DFT results

MgYPd₂ (P4/mmm) was studied in PET-OMat-S (machine-learned potential), where its K_0 equals 85 GPa.
Within DFT (PBEsol), the neutral V(Al) defect (site 4 of 5) in Sr₂GaAl₇ (P-4m2) (40 atoms/cell) is found to have a density of electronic states g(E) within roughly 0.4 eV on either side of the Fermi level of 0.298 states/eV per atom.
Within PET-MAD-S 1.6 (machine-learned potential), Mg₅Se₄Te (I-4m2) is found to have a polycrystalline shear modulus in the Voigt-Reuss-Hill approximation of 17.02 GPa, a VRH-averaged elastic modulus E of 45.33 GPa, a stiffness matrix element C11 of 72.81 GPa, a stiffness matrix element C12 of 24.15 GPa, a stiffness matrix element C13 of 38.54 GPa and a stiffness matrix element C33 of 56.46 GPa.
BaMgAuZn (R3m) was studied in PET-OMat-S (machine-learned potential), where its polycrystalline shear modulus in the Voigt-Reuss-Hill approximation equals 11.81 GPa, its VRH-averaged elastic modulus E equals 31.94 GPa, its stiffness matrix element C11 equals 69.34 GPa, its stiffness matrix element C12 equals 41.48 GPa, its stiffness matrix element C13 equals 20.42 GPa and its stiffness matrix element C33 equals 42.29 GPa.
Within DFT (PBEsol), RaBiO2I (Cmcm) is found to have a volume per atom of 25.9 A^3/atom.
Within r2SCAN meta-GGA, Ti3VO8 (Immm) is found to have a density of electronic states g(E) within roughly 0.4 eV on either side of the Fermi level of 0.183 states/eV per atom, a DOS spin polarization near E_F of 90.32 % and a largest local magnetic moment (spin contribution) of 0.938 μ_B.
Ti₂CoNi₂Si₄ (P-3m1) was studied in DFT-LDA, where its density of electronic states g(E) within roughly 0.4 eV on either side of the Fermi level equals 0.480 states/eV per atom.
The (0 1 0) surface plane of Si₂GeSn (Fmm2) (H-terminated 14.5 Å slab) was studied in HSE06 hybrid DFT, where its E_vac − E_CBM equals 3.63 eV.
The Sn(Ca) defect in CaMnF₆ (R-3) (1/4 substitution) was studied in DFT (PBEsol), where its total magnetization of the cell equals 14 μ_B and its largest local magnetic moment (spin contribution) equals 3.009 μ_B.
Within r2SCAN meta-GGA, the neutral V(P) defect (site 5 of 8) in Ga₅Al₃P₈ (Cm) (relative to the pure elements, supercell of 32 atoms) is found to have an E_form of 3.64 eV.
The (1 0 0) surface plane of MgH₂OCl₂ (Pnma) (13.2 Å thick) was studied in HSE06 hybrid DFT, where its calculated E_g^dir equals 6.418 eV.
The (001) surface of Ni8Ga2Sb (C2/m) (5.5 Å film) was studied in r2SCAN meta-GGA, where its γ_surf equals 2.08 J m-2.
The Y(Sc) defect (next to 4 As and 2 Se) in Sc₅As₂Se₂ (Cmce) (1/20 substitution) was studied in r²SCAN+SOC, where its density of electronic states g(E) within roughly 0.4 eV on either side of the Fermi level equals 0.760 states/eV per atom.
La₂AgP₂O (C2/m) was studied in r²SCAN+D3(BJ), where its calculated E_g^dir equals 0.405 eV.
The (1 0 1) surface plane of NbAu₄ (I4/mmm) (8.6 Å thick) was studied in HSEsol (remark: doubtful: it includes the strain energy of another functional's geometry), where its γ_surf equals 1.67 J m-2.
In7P6As (R3m) was studied in SOGGA, where its formation energy equals -0.15 eV per atom.
FeIr₂Pd (R3m) was studied in SOGGA, where its net magnetization equals 0.44 μB per atom.
Within vdW-DF, a sheet of PbO (Pnma) (1 layer) is found to have a calculated E_g^dir of 2.303 eV. Experiment gives bulk PbO (P4/nmm) a smallest direct gap of 2.84 eV (300 K, optical absorption).
The neutral Nb(Mo) defect (next to 6 As, 3 Mo and 2 Nb) in NbMo₃As₆ (Cm) (30 atoms/cell) was studied in DFT (PBEsol), where its density of electronic states g(E) within roughly 0.4 eV on either side of the Fermi level equals 0.423 states/eV per atom.
The W(Sb) defect in enargite-type Cu₃SbS₄ (1/4 substitution) was studied in SOGGA, where its density of electronic states g(E) within roughly 0.4 eV on either side of the Fermi level equals 0.289 states/eV per atom.
Within AM05, the Co(Ge) defect in alpha-GeTe (R3m) (1/16 substitution) (remark: doubtful: it includes the strain energy of another functional's geometry) is found to have a substitution energy E_sub of 1.92 eV.
Within rVV10, a 2D form of Pt₂Se₃Te (C2/m) (1 layer thick) is found to have a calculated energy gap of 0.79 eV.
Hf₆GaSb₂ (P-62m) was studied in r²SCAN+D3(BJ)-ATM, where its formation energy equals -0.59 eV per atom.
Within HISS, NH₄At (P-43m) is found to have a calculated E_g^dir of 3.906 eV.
Within HSE12s, the (0 1 0) surface plane of Fe₉Ge (C2/m) (6.0 Å thick) is found to have a net magnetization of 2.77 μB per atom.
A 2D form of SiSe₂ (P-4m2) (2L) was studied in LDA+SOC, where its electron band mass equals 0.22 m₀.
PtPd₃ (P-6m2) was studied in WC, where its density of electronic states g(E) within roughly 0.4 eV on either side of the Fermi level equals 1.737 states/eV per atom.
The neutral Yᵢ defect in Y₅InSe₄ (I4/m) (30 atoms/cell) was studied in DFT-LDA, where its density of electronic states g(E) within roughly 0.4 eV on either side of the Fermi level equals 0.447 states/eV per atom.
Within HSE06 hybrid DFT, the (100) surface of VO2 (P-1) (13.8 Å film) is found to have an ionization potential of 5.31 eV.
The (11-20) surface plane of NbIrCo (P6₃/mmc) (8.4 Å thick) was studied in DFT (PBEsol), where its γ_surf equals 2.64 J m-2.
The In(Ga) defect in GaAl₃N₄ (P2₁) (1/4 substitution) was studied in HSE06 hybrid DFT, where its calculated max. energy gap near E_F equals 4.659 eV and its calculated energy of the lowest unoccupied state relative to the highest occupied state equals 4.659 eV. Experimentally, Al0.75Ga0.25N (alloy, wurtzite, P63mc) has a band gap of 5.25 eV (film, 300 K, deep-UV photoluminescence).
The neutral La(Al) defect (next to 8 Al and 1 Fe) in LaFeAl₁₁ (P-1) (26 atoms/cell) was studied in DFT (PBEsol), where its density of electronic states g(E) within roughly 0.4 eV on either side of the Fermi level equals 0.503 states/eV per atom.